DFT results

Within r2SCAN+rVV10, K2PtO2 (potassium platinum oxide) (space group #71) is found to have a volume per atom of 16.1 Å³/atom.
Within r2SCAN, KNaMnS6 (potassium sodium manganese sulfide) (space group #146) is found to have a volume per atom of 21.5 Å³/atom.
NiCoF6 (nickel cobalt fluoride) (space group #12) was studied in r2SCAN+U, where its volume per atom equals 11.9 Å³/atom.
Within r2SCAN+rVV10, PbCl2·2H2O (space group P1) (no spin) is found to have a volume per atom of 16.3 Å³/atom.
Within r2SCAN, HfTiO4 (hafnium titanium oxide) (space group #65) is found to have a volume per atom of 11.5 Å³/atom.
Ca2N (space group P63/mmc) was studied in r2SCAN+rVV10, where its volume per atom equals 24.0 Å³/atom. In experiments on Ca2N (R-3m), the volume is 24.02 Å³/atom (298 K, diffraction).
Li4SrBi2 intermetallic (space group #166) was studied in r2SCAN+rVV10, where its volume per atom equals 24.3 Å³/atom.
Within PBE, YNiAs (yttrium nickel arsenide) (space group #194) is found to have a volume per atom of 18.4 Å³/atom.
LiSn4S8 (lithium tin sulfide) (space group #164) was studied in r2SCAN, where its volume per atom equals 23.6 Å³/atom.
In4P2S3 (space group #44) was studied in r2SCAN, where its volume per atom equals 26.9 Å³/atom.
Rb2LiGdBr6 (rubidium lithium gadolinium bromide) (space group #225) was studied in PBE, where its volume per atom equals 34.6 Å³/atom.
Li2BaTiO4 (lithium barium titanium oxide) (space group #121) was studied in r2SCAN, where its volume per atom equals 13.3 Å³/atom.
SrAl2O4 (strontium aluminum oxide) (space group #148) was studied in r2SCAN, where its volume per atom equals 14.4 Å³/atom. In the lab, SrAl2O4 (P21) shows a volume of 13.71 Å³/atom (diffraction).
Within r2SCAN, Y2MgH3 (space group P4/nmm) is found to have a volume per atom of 15.4 Å³/atom.
Within r2SCAN, CdZn7 intermetallic (space group #187) is found to have a volume per atom of 15.8 Å³/atom.
Within r2SCAN+rVV10, LiGa2IBr6 (space group #4) is found to have a volume per atom of 33.9 Å³/atom.
Within PBE, Ta4W3Os2Cu intermetallic (space group #166) is found to have a volume per atom of 16.2 Å³/atom.
BaNiMn2O6 (barium nickel manganese oxide) (space group #12) was studied in PBE, where its volume per atom equals 13.7 Å³/atom.
Within HSEsol, KPrSiS4 (space group #4) is found to have a volume per atom of 25.3 Å³/atom.
Within PBE, CsYMgTe3 (cesium yttrium magnesium telluride) (space group #63) is found to have a volume per atom of 39.1 Å³/atom.
Within PBE, Co2P (space group Pnma) is found to have a volume per atom of 10.6 Å³/atom. As measured, it has a volume of 10.92 Å³/atom (diffraction).
ZrCl (zirconium chloride) (space group #166) was studied in r2SCAN+D4, where its volume per atom equals 23.0 Å³/atom. Experiment gives it a volume of 22.37 Å³/atom (diffraction).
CsTaTe3 (cesium tantalum telluride) (space group #20) was studied in r2SCAN, where its volume per atom equals 37.3 Å³/atom.
Co2AsO6 (space group #12) was studied in r2SCAN+U, where its volume per atom equals 10.7 Å³/atom.